Task: estimate the GGA-PBEsol result for MgHg2ZnSe4 (Pmm2).
Answer: lattice constant a 4.205 Å, lattice constant b 4.216 Å, lattice constant c 11.97 Å, density 6.310 g/cm³ and mean distance to the nearest neighbour 2.561 Å

In experiments on GaS (P63/mmc), the volume is 21.57 Å³/atom (diffraction).
Task: estimate the PBE+D3(BJ) result for GaS (P63mc).
Answer: volume 21.5 Å³/atom

Task: estimate the GGA-PBEsol result for Si5C3Ge2 (I-4m2).
Answer: computed band gap 0.00 eV

Q: What does PET-OMat-S (machine-learned potential) give for Ti2Nb2VN5 (I4mm) (-2% biaxial strain in the (100) plane)?
A: The energy relative to the unstrained cell is 11.91 meV/atom and the mean in-plane stress, positive in tension is -9.343 GPa.

Q: What does PET-OMat-S (machine-learned potential) give for La5Pb3C (P63/mcm) (remark: without LO-TO splitting)?
A: The highest zone-center phonon frequency is 421 cm-1.

Q: What does PET-OMAD-S (machine-learned potential) give for W3Nb (Pm-3m)?
A: The lowest optical phonon at the zone centre (negative if imaginary) is 80.55 cm⁻¹.

Task: estimate the rigid-ion Morse (force field) result for TiSiO4 (P2).
Answer: volume 15.5 Å³/atom

Task: estimate the PET-OMAD-S (machine-learned potential) result for HfZr4CN4 (R-3m) (+1.5% uniaxial strain along [0001]).
Answer: energy relative to the unstrained cell 2.388 meV/atom and uniaxial stress, positive in tension 4.298 GPa

Task: estimate the GGA-PBEsol result for RhCoAl2 (P4/mmm).
Answer: density 7.330 g/cm³, mean distance to the nearest neighbour 2.492 Å, lattice constant a 2.909 Å, lattice constant c 5.779 Å and mean distance from the Co site to its 8 nearest neighbours 2.470 Å

Task: estimate the GGA-PBEsol result for SnGe (P63/mmc).
Answer: density 6.687 g/cm³, mean distance to the nearest neighbour 2.876 Å, lattice constant a 3.998 Å, lattice constant c 6.863 Å and shortest distance from Sn to another atom 2.876 Å

Task: estimate the RPBE result for Pb2SnSe3 (P-3m1).
Answer: elastic constant C33 67.75 GPa, elastic constant C44 36.24 GPa, Poisson's ratio (Hill average) 0.250, longitudinal speed of sound in a polycrystal 3.382 km/s, transverse speed of sound in a polycrystal 1.953 km/s and elastic Debye temperature 206.2 K

Q: What does GGA-PBEsol give for TaMoN2 (Imm2) (uniaxially strained by +2.4% along [010], zero transverse strain)?
A: The density of states within about 0.2 eV of the Fermi level is 0.414 states/eV per atom, the energy relative to the unstrained cell is 14.12 meV/atom and the uniaxial stress, positive in tension is 18.21 GPa.